First-principles data

At the r²SCAN, Reuss's bound at 300 K level, Lu2ZrO5 (Cmc21) shows a Reuss bulk modulus at 300 K by r2SCAN of 153.4 GPa.
At the r²SCAN, Reuss's bound at 300 K level, LaTaO$_4$ (lanthanum tantalate) (C2/c, #15) shows a Reuss bulk modulus at 300 K by r2SCAN of 120.3 GPa.
According to r²SCAN, Reuss's bound at 300 K, NiP (nickel monophosphide) (Fm$\bar{3}$m, #225) has a Reuss bulk modulus at 300 K by r2SCAN of 58.2 GPa.
At the r²SCAN, Reuss's bound at 300 K level, triclinic magnesium pyroborate shows a Reuss bulk modulus at 300 K by r2SCAN of 114.1 GPa.
According to r²SCAN, Reuss's bound at 300 K, ScSbO$_4$ (Pnc2, #30) has a Reuss bulk modulus at 300 K by r2SCAN of 179.7 GPa.
At the r²SCAN, Reuss's bound at 300 K level, SrCu$_4$Zn$_2$ (P2$_1$/c, #14) shows a Reuss bulk modulus at 300 K by r2SCAN of 67.1 GPa.
According to r²SCAN, Reuss's bound at 300 K, Al$_3$O$_3$N (P6$_3$/m, #176) has a Reuss bulk modulus at 300 K by r2SCAN of 169.9 GPa.
In the lab, Mg2SiO4 (Pnma) shows a bulk modulus of 128.8 GPa (ultrasonic). According to r²SCAN, Reuss's bound at 300 K, Mg2SiO4 (R-3) has a Reuss bulk modulus at 300 K by r2SCAN of 113.3 GPa.
At the r²SCAN, Reuss's bound at 300 K level, BeW$_6$O$_{12}$ (R3, #146) shows a Reuss bulk modulus at 300 K by r2SCAN of 148.2 GPa.
According to r²SCAN, Reuss's bound at 300 K, Nb$_2$Ni (I4/mcm, #140) has a Reuss bulk modulus at 300 K by r2SCAN of 197.7 GPa.
At the r²SCAN, Reuss's bound at 300 K level, Ca$_3$MgAl$_6$O$_{12}$ (R3m, #160) shows a Reuss bulk modulus at 300 K by r2SCAN of 52.4 GPa.
According to r²SCAN, Reuss's bound at 300 K, BaLaGaO$_4$ (P2$_1$2$_1$2$_1$, #19) has a Reuss bulk modulus at 300 K by r2SCAN of 100.8 GPa.